Computed values

MgIr2O6 [P-31m] | DFT-r2SCAN (remark: the magnetic order is undecided) | maximum on-site magnetic moment 0.70 μ_B | saturation magnetization 0.00 T
Co2InGe [Fm-3m] | DFT-r2SCAN | maximum on-site magnetic moment 0.96 μ_B | saturation magnetization 0.36 T | absolute spin polarisation at the Fermi level 9 % | energy of the lowest non-ferromagnetic order relative to the ferromagnetic state 49 meV per magnetic atom
Gd5N [C2/m] | r²SCAN+rVV10 | maximum on-site magnetic moment 7.89 μ_B | saturation magnetization 0.00 T | absolute spin polarisation at the Fermi level 0.00 % | energy of the lowest non-ferromagnetic order relative to the ferromagnetic state -54 meV per magnetic atom
MnPt4Zn3 [P4/mmm] | DFT-r2SCAN | maximum on-site magnetic moment 4.07 μ_B | saturation magnetization 0.47 T | absolute spin polarisation at the Fermi level 8 % | energy of the lowest non-ferromagnetic order relative to the ferromagnetic state 28 meV per magnetic atom
Li3BaAg [P21/m] | r²SCAN+rVV10 (remark: the magnetic order is undecided) | maximum on-site magnetic moment 0.09 μ_B | saturation magnetization 0.04 T | absolute spin polarisation at the Fermi level 5 %
V6O11 [P-1] | DFT-r2SCAN | maximum on-site magnetic moment 1.26 μ_B | saturation magnetization 0.55 T | absolute spin polarisation at the Fermi level 100 % | energy of the lowest non-ferromagnetic order relative to the ferromagnetic state 13 meV per magnetic atom
Ag16Cu8NiO4(PO4)7 [P1] | DFT-r2SCAN (remark: the magnetic order is undecided) | maximum on-site magnetic moment 1.82 μ_B | saturation magnetization 0.07 T | energy of the lowest non-ferromagnetic order relative to the ferromagnetic state 0.0 meV per magnetic atom
tetragonal CuCr2O4 [I41/amd] | r²SCAN+U | maximum on-site magnetic moment 2.42 μ_B | saturation magnetization 0.82 T | energy of the lowest non-ferromagnetic order relative to the ferromagnetic state -90 meV per magnetic atom; vs experimental value: ordered moment = 2.61 μB (for Cr, the total of its ferrimagnetic and antiferromagnetic components, at 2 K, by neutron diffraction, on a powder), saturation moment per atom = 0.071 μB (tetragonal spinel (c/a < 1), approximate)
In12IrV3O28 [Cm] | DFT-r2SCAN | maximum on-site magnetic moment 0.72 μ_B | saturation magnetization 0.00 T | energy of the lowest non-ferromagnetic order relative to the ferromagnetic state -6 meV per magnetic atom
Cs8Cd7In8CrF48 [P1] | DFT-r2SCAN (remark: the magnetic order is undecided) | maximum on-site magnetic moment 3.04 μ_B | saturation magnetization 0.04 T | energy of the lowest non-ferromagnetic order relative to the ferromagnetic state 0.0 meV per magnetic atom
Fe3N [C2221] | DFT-r2SCAN | maximum on-site magnetic moment 2.55 μ_B | saturation magnetization 0.00 T | absolute spin polarisation at the Fermi level 0.00 % | energy of the lowest non-ferromagnetic order relative to the ferromagnetic state -31 meV per magnetic atom; vs experimental value: Fe3N (P6322): ordered moment = 2 μB (powder, for Fe, SQUID magnetometry); Fe3N (ε, P6322): saturation magnetisation = 1.407 T (298 K)
LiNiSbO4 [P4122] | r²SCAN+U | maximum on-site magnetic moment 1.69 μ_B | saturation magnetization 0.00 T | energy of the lowest non-ferromagnetic order relative to the ferromagnetic state -3 meV per magnetic atom
TiS [Fm-3m] | DFT-r2SCAN | maximum on-site magnetic moment 1.11 μ_B | saturation magnetization 0.00 T | absolute spin polarisation at the Fermi level 0.00 % | energy of the lowest non-ferromagnetic order relative to the ferromagnetic state -63.4 meV per magnetic atom
Ba3IrN3 [P63/m] | DFT-r2SCAN | maximum on-site magnetic moment 0.18 μ_B | saturation magnetization 0.00 T | absolute spin polarisation at the Fermi level 0.00 % | energy of the lowest non-ferromagnetic order relative to the ferromagnetic state -21 meV per magnetic atom
Ba3Bi2RuO9 [P-1] | DFT-r2SCAN | maximum on-site magnetic moment 1.62 μ_B | saturation magnetization 0.00 T | energy of the lowest non-ferromagnetic order relative to the ferromagnetic state -12 meV per magnetic atom
ZrTi2Ge [Cmcm] | r²SCAN+rVV10 | maximum on-site magnetic moment 0.60 μ_B | saturation magnetization 0.00 T | absolute spin polarisation at the Fermi level 0.00 % | energy of the lowest non-ferromagnetic order relative to the ferromagnetic state -11 meV per magnetic atom